- cobalt(II) fluoride, isolated sheet: DFT (PBEsol) largest local magnetic moment (spin contribution) 2.614 μB
- Gd2 Rb1 Si4 [Ima2]: PBE+U largest local magnetic moment (spin contribution) 7.000 μB
- ReAg2Cl6 [R-3], -2.4% biaxial strain in the (0001) plane, other dimensions held: HSE06@PBE largest local magnetic moment (spin contribution) 2.122 μB
- Li3Co2NiO6 [C2/m], +1.6% biaxial strain in the (001) plane: HSE06 hybrid DFT largest local magnetic moment (spin contribution) 0.899 μB
- C3 Fe1 Nb4 [P6_3/mmc]: DFT (PBE) largest local magnetic moment (spin contribution) 1.970 μB
- Cl10 Co1 Cs6 Zn1 [I-42m]: revPBE largest local magnetic moment (spin contribution) 2.431 μB
- Br6 Cr1 Fe1, isolated sheet, ε_biax = +1.6% in plane: DFT (PBE) (remark: not the ground state) largest local magnetic moment (spin contribution) 3.804 μB, E_strained − E_unstrained 2.587 meV/atom, mean in-plane 2D stress (positive = tensile) 0.541 N/m
- O8 Ti3 V1 [Cm]: rev-vdW-DF2+U largest local magnetic moment (spin contribution) 1.006 μB
- double perovskite strontium nickel tungstate [I4/m]: rSCAN largest local magnetic moment (spin contribution) 1.645 μB [lab value: ordered moment = 1.9 μB (tetragonal B-site ordered double perovskite, for Ni, 1.5 K, neutron powder diffraction)]
- manganese(II) iodide [C2/m], +0.8% [010] uniaxial strain: SCAN largest local magnetic moment (spin contribution) 4.454 μB [lab value: unstrained MnI2 (trigonal, P-3m1): ordered moment = 4.6 μB (for Mn, 1.3 K)]
- SRO [I4/mcm]: DFT (PBE) (remark: doubtful) largest local magnetic moment (spin contribution) 0.995 μB [lab value: SrRuO3 (Pnma): ordered moment = 1.4 μB (for Ru, at a low temperature, by neutron diffraction, on a powder)]
- Ir3 O6 V1 [R3]: DFT (PBEsol) largest local magnetic moment (spin contribution) 1.472 μB
- MgMnSeTe [Pm], +2% uniaxial strain along [001], other dimensions held: DFT (PBE) largest local magnetic moment (spin contribution) 4.637 μB
- vanadium(III) oxychloride [Pmmn], (001) biaxial strain, ε = +1.5%: r²SCAN+D3(BJ) largest local magnetic moment (spin contribution) 1.537 μB, E_strained − E_unstrained 4.497 meV/atom, mean biaxial stress (tension positive) 2.908 GPa [lab value: unstrained VOCl (orthorhombic, Pmmn): ordered moment = 1.48 μB (for V, 4 K)]
- kagome-staircase manganese orthovanadate: PBE+U largest local magnetic moment (spin contribution) 4.580 μB [lab value: ordered moment = 4 μB (for Mn, 3.04 K, neutron powder diffraction)]
- CdMnS2 [Cm], -2.4% uniaxial strain along [010]: DFT (PBEsol) largest local magnetic moment (spin contribution) 4.078 μB, E_strained − E_unstrained 2.015 meV/atom, σ_uniaxial (tensile > 0) -1.174 GPa